{"compound": "monoclinic Sr2HfMoO6", "space_group": "P21/c", "method": "r2SCAN+U shifted to the HSE06 gap", "refractive index for 589 nm light polarised at an angle of 45° to the a-axis": 1.81, "refractive index at 589 nm for light polarized nearly perpendicular to the ab plane": 1.93, "refractive index at 589 nm for light polarized at 45° to b": 2.26}
{"compound": "monoclinic K2CrNpTe4", "space_group": "P2/m", "method": "r2SCAN+rVV10", "free-carrier plasma frequency [eV]": 1.08, "root mean square (RMS) electron velocity on the Fermi surface [×10⁵ m/s]": 2.68, "ρ0 × λ [×10⁻¹⁶ Ω m²]": 120, "smallest intraband plasma frequency [eV]": 0.54, "ħω_p (max) [eV]": 1.63, "ρ × λ (best axis) [×10⁻¹⁶ Ω m²]": 58.5}
{"compound": "TiNbCP", "space_group": "P-6m2", "method": "DFT (r2SCAN)", "D(EF) [per eV per atom]": 0.22}
{"compound": "C14H24Cu2O18", "space_group": "P-1", "method": "r2SCAN+rVV10", "K/G": 1.81, "longitudinal elastic wave velocity (vl) [km/s]": 4.50, "shear sound velocity [km/s]": 2.54, "mean sound speed [km/s]": 2.82, "Debye temp. [K]": 407, "κph,min [W/m-K]": 1.2}
{"compound": "monoclinic Rh2Ge3", "space_group": "C2/m", "method": "DFT (r2SCAN)", "formation energy from the elements [eV/atom]": -0.4}
{"compound": "triclinic C22H42N4NiO6", "space_group": "P-1", "method": "hybrid DFT (HSE06)", "calculated minimum vertical gap between the valence and conduction bands [eV]": 5.11}
{"compound": "CrCl2F4", "space_group": "C2/m", "method": "r2SCAN+rVV10", "D(EF) [per eV per atom]": 0.47}
{"compound": "triclinic LaMnN3", "space_group": "P-1", "method": "DFT (r2SCAN)", "electron effective mass m* along a direction tilted 26° from the reciprocal axis a* [m₀]": 0.68, "electron effective mass along a direction 13° from [111] [m₀]": 1.1, "electron effective mass at 18° from the normal to the ac plane [m₀]": 1.7}
{"compound": "hexagonal YScPt4In2", "space_group": "P-6m2", "method": "DFT (r2SCAN)", "resistivity–mean free path product along the worst axis [×10⁻¹⁶ Ω m²]": 18.7}
{"compound": "monoclinic MgMnF4", "space_group": "C2/c", "method": "r2SCAN+U", "electron effective mass m* along a direction tilted 2° from the reciprocal axis a* [m₀]": 0.53, "electron effective mass at 2° from the c axis [m₀]": 0.56, "effective electron mass in the b direction [m₀]": 0.60}
{"compound": "IrCuZn2", "space_group": "P4/mmm", "method": "DFT (r2SCAN)", "mean Bader atomic volume of iridium [Å3]": 18.6, "mean Bader atomic volume of copper [Å3]": 11.6, "mean Bader atomic volume of zinc [Å3]": 10.9}
{"compound": "tetragonal Ca5InGa2", "space_group": "I4/mcm", "method": "DFT (r2SCAN)", "absolute value of the nuclear quadrupole coupling constant of gallium [MHz]": 29.4, "highest Ga NQR frequency [MHz]": 14.9}
{"compound": "Sr2BiPdO6", "space_group": "P21/c", "method": "DFT (r2SCAN)", "mean Bader charge on strontium atoms [e]": 1.63, "mean Bader charge on bismuth atoms [e]": 2.35, "mean Bader charge on palladium atoms [e]": 1.41, "mean Bader charge on oxygen atoms [e]": -1.17}
{"compound": "Sr3Pd2Sb3", "space_group": "Cmcm", "method": "r2SCAN+rVV10", "mean Bader atomic volume of strontium [Å3]": 19.9, "mean Bader atomic volume of palladium [Å3]": 25.5, "mean Bader atomic volume of antimony [Å3]": 34.3}
{"compound": "triclinic TaRh4Pt7", "space_group": "P-1", "method": "DFT (r2SCAN)", "mean Bader atomic volume of tantalum [Å3]": 11.4, "mean Bader atomic volume of rhodium [Å3]": 13.9, "mean Bader atomic volume of platinum [Å3]": 16.0}
{"compound": "tetragonal TaAgAu4", "space_group": "P4/mmm", "method": "DFT (r2SCAN)", "total DOS at the Fermi energy calculated with SOC [per eV per atom]": 0.43}
{"compound": "NpHBr5", "space_group": "C2/c", "method": "r2SCAN+rVV10", "formation energy from the elements [eV/atom]": -1.2}
{"compound": "hexagonal Fe3Zn4", "space_group": "P63/m", "method": "DFT (r2SCAN)", "free-carrier plasma frequency [eV]": 3.19, "root mean square (RMS) electron velocity on the Fermi surface [×10⁵ m/s]": 3.55, "ρ0 × λ [×10⁻¹⁶ Ω m²]": 18.5, "smallest intraband plasma frequency [eV]": 2.03, "ħω_p (max) [eV]": 4.72, "ρ × λ (best axis) [×10⁻¹⁶ Ω m²]": 8.62}
{"compound": "TaMnFeSi", "space_group": "F-43m", "method": "DFT (r2SCAN)", "volume per atom [Å³ per atom]": 12}
{"compound": "orthorhombic LiMgIrO4", "space_group": "Imma", "system": "193Ir Mössbauer resonance", "method": "DFT (r2SCAN)", "δ(Ir) relative to metallic Ir [mm/s]": 0.19}
{"compound": "rhombohedral Rh3PdIn4", "space_group": "R-3m", "method": "DFT (r2SCAN)", "remark": "elastically unstable", "elastic tensor component C11 [GPa]": 230, "elastic tensor component C12 [GPa]": 145, "elastic tensor component C13 [GPa]": 108, "elastic tensor component C33 [GPa]": 264, "elastic tensor component C44 [GPa]": -0.2, "elastic tensor component C14 [GPa]": -54.0}
{"compound": "monoclinic Ca3USc2As6", "space_group": "C2/m", "method": "DFT (r2SCAN)", "mean Bader charge on calcium atoms [e]": 1.43, "mean Bader charge on uranium atoms [e]": 1.74, "mean Bader charge on scandium atoms [e]": 1.70, "mean Bader charge on arsenic atoms [e]": -1.57}
{"compound": "triclinic C10H16F6N10O2Si", "space_group": "P-1", "method": "r2SCAN+rVV10", "volume per atom [Å³ per atom]": 9, "experimental value": "volume = 9.43 Å³/atom (295 K, diffraction)"}
{"compound": "orthorhombic BaAu7Ge2", "space_group": "Cmmm", "method": "DFT (r2SCAN)", "Ge 4p orbital occupancy per atom": 3.2, "occupied Ge 4p band centre relative to EF [eV]": -3.75}